Calculated properties

With DFT (r2SCAN), we obtain for LaAmI6 in P-6 (1/1 superlattice) a ΔEf of -1.71 eV atom⁻¹.
With PET-OMat-S (machine-learned potential), we obtain for CoNiInSb in Pmn2_1 a ΔEf of -0.07 eV atom⁻¹.
Calculations on PdPtSe4 in Pca2_1 (2/2 superlattice) with WC (remark: doubtful: it includes the strain energy of another functional's geometry) yield a ΔEf of -0.25 eV atom⁻¹.
With TM, we obtain for HfNbSi in Ima2 (remark: doubtful: it includes the strain energy of another functional's geometry) a ΔEf of -0.80 eV atom⁻¹.
Calculations on W2IrPt in Pmm2 (1/1 superlattice) with LAK yield a ΔEf of -0.26 eV atom⁻¹.
With PET-OMat-S (machine-learned potential), we obtain for MoWIrPt5 in Cm (2/2 superlattice) a ΔEf of -0.22 eV atom⁻¹.
Calculations on delafossite CuAlO2 in R-3m with MACE-MPA-0+D3(BJ) (machine-learned potential) yield a ΔEf of -2.23 eV atom⁻¹.
Calculations on HfAuGeSi in P4/nmm with DFT (LDA) (remark: doubtful: it includes the strain energy of another functional's geometry) yield a ΔEf of -0.41 eV atom⁻¹.
Calculations on YLuBi2O8 in C2 (1/1 superlattice) with SevenNet-l3i5 (machine-learned potential) yield a ΔEf of -2.01 eV atom⁻¹.
Calculations on AlSiP in P3m1 with DFT-PBEsol yield a ΔEf of -0.33 eV atom⁻¹.
Calculations on La2Co2NiPt in Pmma (1/1 superlattice) with DFT-PBEsol yield a ΔEf of -0.32 eV atom⁻¹.
With PBEsol+D3(BJ), we obtain for Cu4Ge2TeSSe4 in Cm (1 + 1 superlattice) (remark: doubtful: it includes the strain energy of another functional's geometry) a ΔEf of -0.14 eV atom⁻¹.
With PET-OMAD-S (machine-learned potential), we obtain for Al2TeSSe in Cc a ΔEf of -0.72 eV atom⁻¹.
Calculations on BaCu3Si in P4/nmm with DFT-PBEsol yield a ΔEf of -0.14 eV atom⁻¹.
Calculations on CdHgMg4S2Te3Se in Cm (1/1 superlattice) with PET-OMAD-S (machine-learned potential) yield a ΔEf of -0.81 eV atom⁻¹.
With DFT (r2SCAN), we obtain for CaCoAuSiGe in P-4m2 (4 + 4 superlattice) (remark: doubtful) a ΔEf of -0.43 eV atom⁻¹.
Calculations on SrCaPd2Ga in P2 (2 + 2 superlattice) with hybrid DFT (HSE06) (remark: doubtful: it includes the strain energy of another functional's geometry) yield a ΔEf of -0.81 eV atom⁻¹.
With DFT (r2SCAN), we obtain for Mo2Fe3Co2Ni3 in Pc (2/2 superlattice) (remark: doubtful: it relaxed to a cell whose proportions differ from the given one's by over 8%) a ΔEf of 0.08 eV atom⁻¹.
With hybrid DFT (HSE06), we obtain for Ni4BC in P-3m1 (2/2 superlattice) (remark: doubtful: it includes the strain energy of another functional's geometry) a ΔEf of 0.16 eV atom⁻¹.
With SG4, we obtain for 6R-TaS2 in R3m (remark: doubtful: it includes the strain energy of another functional's geometry) a ΔEf of -1.07 eV atom⁻¹. Experimentally, TaS2 (hexagonal) has a formation enthalpy of -354 kJ/mol (298 K).
With rev-vdW-DF2, we obtain for GaBiSe in C2/m a ΔEf of -0.31 eV atom⁻¹.
With DFT-PBEsol, we obtain for CoPt3 in Pm-3m a ΔEf of -0.05 eV atom⁻¹.
Calculations on Hf2Zr2C2SeS in P-6m2 (1/1 superlattice) with DFT-PBEsol yield a ΔEf of -1.39 eV atom⁻¹.
With DFT (r2SCAN), we obtain for BaZnSbF in P4/nmm a ΔEf of -2.02 eV atom⁻¹.
With DFT (LDA), we obtain for Mg2ZnAl2 in P2/m (remark: doubtful: it includes the strain energy of another functional's geometry) a ΔEf of 0.07 eV atom⁻¹.
Calculations on Fe3Co2Ir2Cu in P4/mmm (2/2 superlattice) with DFT-PBEsol yield a ΔEf of 0.06 eV atom⁻¹.
Calculations on Ba2La2Cu2Se3S3 in P-1 (2/2 superlattice) with hybrid DFT (HSE06) yield a ΔEf of -1.87 eV atom⁻¹.
With DFT (LDA), we obtain for BaPb2 in P-3m1 a ΔEf of -0.56 eV atom⁻¹.
With RPA@PBEsol, we obtain for Cu3Au-type PtCu3 (remark: doubtful: it includes the strain energy of another functional's geometry) a ΔEf of -0.15 eV atom⁻¹. In the lab, PtCu3 (Pm-3m) shows a formation enthalpy of -43.19 kJ/mol (powder, direct synthesis calorimetry).
With DFT (r2SCAN), we obtain for BeHgSiGeAs4 in P2 (2/2 superlattice) a ΔEf of -0.11 eV atom⁻¹.
Calculations on YLu in P-3m1 (4 + 4 superlattice) with DFT-PBEsol yield a ΔEf of 0.01 eV atom⁻¹.
With r2SCAN+rVV10, we obtain for HfVSe2S2 in P-3m1 (2/2 superlattice) (remark: doubtful: it includes the strain energy of another functional's geometry) a ΔEf of -1.22 eV atom⁻¹.